DFT results

With DFT-PBE, we obtain for LiAsO2 (space group P4mm) (remark: doubtful) an orientationally averaged effective hole mass (harmonic average) of 1.119 m0.
With DFT-r2SCAN, we obtain for Os (space group P63/mmc) a mass density of 22.49 g/cm^3, an average nearest-neighbor distance of 2.678 Å, a unit cell dimension a of 2.739 Å, a unit cell dimension c of 4.323 Å and an average Os-site bond length (12 nearest neighbors) of 2.709 Å. In the lab, Os (P63/mmc) shows a density of 22.5 g/cm³ (hexagonal) and a = 2.72 Å (hcp, 298 K).
Calculations on Br6Cs2LiSb (space group Amm2) (+0.75% shear strain between [001] and [100]) with DFT-PBE yield an average nearest-neighbor distance of 2.924 Å, a smallest first-neighbour distance of lithium of 2.788 Å and a largest Li–ligand distance in the first coordination shell of 3.222 Å.
Calculations on LiO3Ta (space group C2/c) with PBE0@PBE yield a computed direct band gap of 6.861 eV. Experiment gives LiO3Ta (R3c) a smallest direct gap of 4.9 eV (298 K).
With CHGNet 0.3.0 (machine-learned potential), we obtain for spinel CdY2Se4 (space group Fd-3m) (+1.5% shear strain between [110] and [001]) an E_strain of 0.177 meV atom⁻¹ and a shear stress σ_s of 0.124 GPa.
Calculations on LaNiZn2 (space group Cmmm) with MACE-MPA-0 (machine-learned potential) yield a B_0 of 60 GPa.
With rVV10, we obtain for HfPtS4 (space group C2/m) a CBM effective mass of 0.38 m0.
With TPSS, we obtain for C5Ge2Si3 (space group R3m) (remark: doubtful: it includes the strain energy of another functional's geometry) a heat of formation of -0.05 eV per atom.
With PBE+D3(BJ), we obtain for BrSSb (space group Pnma) (+2.4% biaxial strain in the (100) plane) a unit cell dimension a of 8.025 Å, a lattice constant b of 4.027 Å, a unit cell dimension c of 9.968 Å, a mass density of 4.819 g/cm^3, an average nearest-neighbor distance of 2.659 Å and a smallest first-neighbour distance of antimony of 2.509 Å. Experiment gives BrSSb (Pnma) a = 8.2, b = 3.95, c = 9.7 Å (diffraction, on the paper's own axes). Experiment gives unstrained BrSSb (Pnma) a density of 4.94 g/cm³ (298 K, X-ray).
Calculations on C3Nb2Ta (space group Cmmm) with MACE-MPA-0 (machine-learned potential) yield a Voigt–Reuss–Hill shear modulus of 192.4 GPa and a modulus of elasticity (Hill average) of 488.4 GPa.
Calculations on an atomically thin sheet of GeO with DFT-HSE06 yield an electron affinity (EA) of 2.98 eV.
With PBE+D3, we obtain for MgHgS2 (space group R3m) (-0.8% uniaxial strain along [11-20]) a cell volume per atom of 24.3 Å³/atom.
Calculations on SrLaC12 (space group P4/mmm) with rev-vdW-DF2 yield a unit cell dimension a of 4.376 Å, a unit cell dimension c of 10.55 Å, a mass density of 3.047 g/cm^3 and an average nearest-neighbor distance of 1.554 Å.
Calculations on Fe2PdZn (space group Pmm2) with DFT-PBE yield a unit cell dimension a of 4.348 Å, a lattice constant b of 4.997 Å and a unit cell dimension c of 8.581 Å.
With r²SCAN+SOC, we obtain for rock-salt InN (space group Fm-3m) (on the lattice of ScN) a B_0 of 290 GPa. Experimentally, unstrained InN (rocksalt, Fm-3m) has a bulk modulus of 170 GPa.
With HSEsol, we obtain for LiMn2Te4 (space group Fd-3m) (spins ferromagnetic) a maximum local spin moment of 4.112 Bohr magnetons.